Within DFT-PBE, GeSiO4 [Cmmm] (+2% uniaxial strain along [100]) is found to have a lowest optical phonon frequency at Γ (imaginary shown as negative) of 188.5 cm-1 and a ⟨ε∞⟩ of 3.963.
O5 Pb2 Sn1 Zn1 [P3m1, #156] (+1.6% biaxial strain parallel to (0001)) was studied in rev-vdW-DF2, where its lattice constant a equals 3.405 angstrom, its unit-cell edge length c equals 14.52 angstrom, its mass density equals 7.731 g/cm^3, its average nearest-neighbor distance equals 2.174 angstrom, its smallest first-neighbour distance of tin equals 2.150 angstrom and its maximum distance from Sn to its first-shell neighbors equals 2.214 angstrom.
Within optB88-vdW, TaCu [C2/m] (-1% biaxial strain in the (010) plane) is found to have a DOS within ~0.2 eV of EF of 0.686 states/eV per atom, an energy difference ΔE with respect to the unstrained lattice of 2.029 meV atom⁻¹ and a ⟨σ∥⟩ (tension positive) of -2.129 GPa.
Ge1 Pd3 [Pm-3m, #221] was studied in revTPSS, where its calculated energy band gap equals 0.00 eV.
C2 Ge1 Mo1 [P3m1, #156] (+3% [0001] uniaxial strain) was studied in DFT-PBEsol, where its mean atomic volume equals 12.4 Å³ per atom.
Ag4 Cd2 Mg1 Sn1 [R-3m, #166] (-0.5% [0001] uniaxial strain) was studied in MACE-MPA-0 (machine-learned potential), where its mean atomic volume equals 19.7 Å³ per atom.
ilmenite-type manganese metagermanate [R-3, #148] was studied in DFT-PBEsol, where its lattice constant a equals 5.021 angstrom, its unit-cell edge length c equals 14.38 angstrom, its mass density equals 5.573 g/cm^3, its average nearest-neighbor distance equals 1.928 angstrom, its smallest first-neighbour distance of oxygen equals 1.891 angstrom and its maximum distance from O to its first-shell neighbors equals 2.074 angstrom. When it is measured, a = 5.015, c = 14.324 Å (X-ray diffraction). When MnGeO3 (orthopyroxene, Pbca) is measured, the density is 4.777 g/cm³ (calculated from lattice constants, X-ray diffraction).
Ba2 Nb1 S6 Sb1 [P-3m1, #164] was studied in PET-MAD-S 1.6 (machine-learned potential) (remark: without LO-TO splitting), where its highest Γ-point phonon frequency equals 362 cm-1.